Computed values

Compound; Symmetry; System; expt.; Theory; Remark; EA [eV]
(112̄0)-oriented trigonal SrGaAl₂As surface; P3m1, no. 156; t_film = 4.2 Å; -; DFT (PBEsol); -; 3.33
SiO2; Cc; (010) surface, 4.4 Å film; SiO2 (phase not stated): electron affinity 0.9 eV; HSE06@PBE; -; 2.40
(101̄0)-oriented cinnabar CdTe surface; -; t_film = 17.0 Å; CdTe (F-43m): electron affinity 4.28 eV (p-type); PBE+D3(BJ); -; 4.00
(100)-oriented tetragonal SnSi₂Ge₃ surface; I4̄m2, no. 119; 8.1 Å slab, dangling bonds saturated with H; -; optB86b-vdW; -; 3.64
(110)-oriented B3 ZnO surface; -; t_film = 9.7 Å; ZnO (P63mc): electron affinity 4.35 eV (approximate); DFT-LDA; -; 5.15
monoclinic In₅GaSe₆; Cm, no. 8; two-dimensional crystal, layer count 1; -; r2SCAN+D3(BJ); doubtful; 4.23
(112̄0)-oriented rhombohedral SnSi₃ surface; R3m, no. 160; 6.1 Å slab, dangling bonds saturated with H; -; HSEsol; -; 3.20
orthorhombic PbSe; Cmcm, no. 63; two-dimensional crystal, 3-layer-thick film; PbSe (Fm-3m): electron affinity 4.2 eV; DFT-LDA; -; 3.87
(112̄0)-oriented rhombohedral NaHFCl surface; R3m, no. 160; t_film = 6.1 Å; -; PW91; -; 1.68
PbCdSSe; R3m; (11-20) surface, 4.0 Å film; -; DFT (PBE); -; 3.33
CdIn2Se4; I-42m; (101) surface, 5.2 Å film; -; DFT (PBE); -; 4.64
(010)-oriented orthorhombic Al₂GaP₂As surface; Imm2, no. 44; t_film = 5.9 Å; -; DFT (PBEsol); -; 5.04
WSSe; -; two-dimensional crystal; -; DFT (PBE); doubtful; 3.36
(110)-oriented cubic GaN surface; -; t_film = 6.4 Å; GaN (P63mc): electron affinity 4.1 eV (n-type); vdW-DF; -; 4.25
wurtzite InN; P63mc; (10-10) surface, 12.4 Å film; InN (P63mc): electron affinity 5.8 eV (approximate value); DFT (PBEsol); -; 4.90
(110)-oriented B1 LiCl surface; -; t_film = 8.9 Å; -; DFT (PBE); -; 1.60
Bi₂S₃; -; two-dimensional crystal; -; PBE+D3(BJ); -; 4.48
(100)-oriented orthorhombic ZrTiO₄ surface; Pmn2₁, no. 31; t_film = 3.9 Å; -; HSE06 hybrid DFT; -; 2.72
(110)-oriented tetragonal YScN₂ surface; P4/mmm, no. 123; t_film = 9.4 Å; -; PW91; -; 3.06
(100)-oriented monoclinic In₂Ga₃As₅ surface; C2, no. 5; t_film = 9.2 Å; -; DFT (PBEsol); -; 4.00
(010)-oriented orthorhombic Ga₂AsSb surface; Pmc2₁, no. 26; t_film = 14.6 Å; -; DFT (PBE); -; 4.27
CdZnS₂; -; (112̄0)-oriented slab, around 8 Å in thickness, indices relative to the ordered structure's axes, outermost S exchanged for Te; -; r2SCAN meta-GGA; -; 3.42
rutile MgF2; P42/mnm; (110) surface, 13.1 Å film; -; r2SCAN+D4; -; 2.41
orthorhombic WMoO₆; Pmn2₁, no. 31; two-dimensional crystal, 2-layer-thick film; -; HSE06@PBE; -; 7.15
beta-InSe; P6₃/mmc, no. 194; two-dimensional crystal, layer count 1; InSe (layered, R3m): electron affinity 4.45 eV (few layers); WC; -; 4.43
trigonal HfSSe; P3m1, no. 156; two-dimensional crystal, layer count 1; -; HSE06@PBE; doubtful: the k-mesh, or the interpolation on it, may be too coarse; 4.63
monoclinic HfZrSe₄; C2/m, no. 12; two-dimensional crystal, layer count 1; -; HSE06@PBE; -; 4.68
Pb₄SeS₃; -; two-dimensional crystal; -; DFT (PBE); doubtful; 2.91
(010)-oriented orthorhombic SnGeO₄ surface; P2₁2₁2, no. 18; t_film = 10.2 Å; -; DFT (PBE); -; 6.11
(110)-oriented orthorhombic LaSO surface; Cmce, no. 64; t_film = 8.0 Å; -; r2SCAN meta-GGA; -; 1.64
HfO2; Pca21; (100) surface, 5.3 Å film; HfO2 (phase not stated): electron affinity 2.5 eV; DFT (PBE); -; 3.13
(110)-oriented tetragonal NbN surface; I4₁md, no. 109; t_film = 6.1 Å; -; HSE06 hybrid DFT; -; 2.44